Calculated properties

Task: estimate the DFT (PBEsol) result for BaPbTi2O6 (space group Pmm2, no. 25) (under biaxial strain of +0.8% in the (010) plane) (remark: doubtful).
Answer: electron effective mass m* 0.70 m_e

Q: What does PET-MAD-S 1.6 (machine-learned potential) give for tetragonal zirconium trialuminide (under biaxial strain of +3% in the (001) plane)?
A: The strain energy is 20.14 meV/atom and the average in-plane normal stress (+ tensile, − compressive) is 6.091 GPa.

Q: What does DFT (PBEsol) give for CuMnS2 (space group R-3m, no. 166) (remark: not the ground state; doubtful: it includes the strain energy of another functional's geometry)?
A: The formation energy per atom is -0.43 eV per atom.

Q: What does GFN1-xTB (tight binding) give for Ga4AlP2As3 (space group R3m, no. 160) (under biaxial strain of +0.5% in the (0001) plane)?
A: The strain energy is 0.484 meV/atom and the average in-plane normal stress (+ tensile, − compressive) is 0.652 GPa.

Q: What does DFT (LDA) give for rhodium metal (space group Fm-3m, no. 225) (under 12 GPa)?
A: The mean atomic volume is 12.8 Å³/atom.
When Rh (Fm-3m) at ambient pressure is measured, the volume is 13.75 Å³/atom (diffraction).

Task: estimate the DFT (PBEsol) result for CoPd2Ni (space group Cm, no. 8).
Answer: net magnetization 0.80 μB/atom

Q: What does SevenNet-0 (machine-learned potential) give for Li2SeO (space group P-6m2, no. 187) (remark: doubtful: it relaxed to a cell whose proportions differ from the given one's by over 8%)?
A: The isotropic shear modulus μ (Hill approximation) is 7.84 GPa, the Young's modulus (Voigt–Reuss–Hill average) is 22.31 GPa, the elastic stiffness coefficient c11 is 48.70 GPa, the elastic stiffness coefficient c12 is 40.95 GPa, the elastic stiffness coefficient c13 is 42.03 GPa and the elastic stiffness coefficient c33 is 121.5 GPa.

Q: What does DFT (PBEsol) give for paraelectric LiNbO3 (space group R-3c) (at 3 GPa)?
A: The theoretical lowest direct band-gap energy E_dir is 2.688 eV.
Experiment gives LiNbO3 (R3c) at ambient pressure a smallest direct gap of 4.12 eV (optical absorption).